First-principles data

At the optB86b-vdW level, hcp Co in P63/mmc shows an orientation-averaged shear modulus G of 114 GPa, an effective isotropic Young modulus Y of 294 GPa, a polycrystalline Poisson's ratio ν of 0.289, a C11 of 392 GPa, a C12 of 183 GPa and a C13 of 125 GPa. When it is measured, the shear modulus is 76.532 GPa, the Young's modulus is 200 GPa (hcp), the Poisson's ratio is 0.3, the C11 is 307 GPa (hexagonal, single crystal, 298 K, adiabatic), the C12 is 165 GPa (hcp) and the C13 is 102.7 GPa (hcp, single crystal, 298 K). At the DFT-LDA level, Re2C in P6_3/mmc shows an orientation-averaged shear modulus G of 290 GPa, an effective isotropic Young modulus Y of 715 GPa, a polycrystalline Poisson's ratio ν of 0.233, a C11 of 794 GPa, a C12 of 252 GPa and a C13 of 229 GPa. According to revPBE, Ni2SiO4 in Fd-3m has an orientation-averaged shear modulus G of 83.7 GPa, an effective isotropic Young modulus Y of 218 GPa, a polycrystalline Poisson's ratio ν of 0.303, a C11 of 298 GPa, a C12 of 128 GPa and a C13 of 128 GPa. In experiments on Ni2SiO4 (Fd-3m), the shear modulus is 106 GPa (spinel, single crystal, 298 K), the C11 is 366 GPa (spinel, single crystal, 298 K) and the C12 is 155 GPa (single crystal, 293 K, Brillouin spectroscopy). In experiments on Ni2SiO4 (olivine, Pnma), the Poisson's ratio is 0.29 (single crystal, 298 K, Hill average of single-crystal constants, Brillouin scattering). At the r²SCAN0 level, sodium bromate in P2_13 shows an orientation-averaged shear modulus G of 19.8 GPa, an effective isotropic Young modulus Y of 49.8 GPa, a polycrystalline Poisson's ratio ν of 0.255, a C11 of 64.4 GPa, a C12 of 18.6 GPa and a C13 of 18.6 GPa. Experiment gives it a shear modulus of 16.68 GPa (cubic, single crystal, 298 K, Hill average of single-crystal constants, adiabatic, ultrasonic pulse), a Poisson's ratio of 0.265 (cubic, single crystal, 298 K, Hill average of single-crystal constants, adiabatic, ultrasonic pulse), a C11 of 63.5 GPa (77 K, ultrasonic pulse superposition) and a C12 of 17.05 GPa (298 K, ultrasonic pulse superposition).